First-principles data

Crystal	Symmetry	System	Theory	Result	expt.
Sc2HfO5	Cmc21	-	MACE-MPA-0 (machine-learned potential)	lowest zone-center optical phonon frequency (negative if imaginary) 87.84 cm^-1	-
zinc-blende indium monophosphide	F-43m, cubic	biaxially strained by +2.4% in the (110) plane	PET-MAD-S 1.6 (machine-learned potential)	volume per atom 26.5 Å³ per atom	unstrained InP (F-43m): volume 25.03 Å³/atom (diffraction)
Ba1 O6 Sn1 Sr1 Zr1	F-43m, cubic	biaxially strained by +0.8% in the (001) plane	MACE-MPA-0 (machine-learned potential)	volume per atom 14.8 Å³ per atom	-
PtPdAu2	P2/m	+1% uniaxial strain along [001]	SevenNet-0 (machine-learned potential)	strain energy 0.349 meV/atom; uniaxial stress σ (positive in tension) 0.672 GPa	-
O9 Sn1 Sr3 Ti2	P4/mmm, tetragonal	-2.4% axial strain in the [100] direction	rigid-ion Morse (force field)	strain energy 4.947 meV/atom; uniaxial stress σ (positive in tension) -5.410 GPa	-
ordered In0.75Al0.25As	P3m1, trigonal	-	GGA-PBEsol	mass density 5.195 g/cm3; mean nearest-neighbour distance 2.565 Å; lattice parameter a 4.224 Å; c-axis length 13.89 Å; ⟨dNN⟩ (As site, 4-fold coordination) 2.593 Å	-
BeCd2HgTe4	Pm	+0.75% biaxial strain in the (010) plane	AM05	mh* (harmonic average over directions) 0.150 m_0	-
As1 In3 P2	P63mc, hexagonal	-	LDA	lowest zone-center optical phonon frequency (negative if imaginary) 31.48 cm^-1	-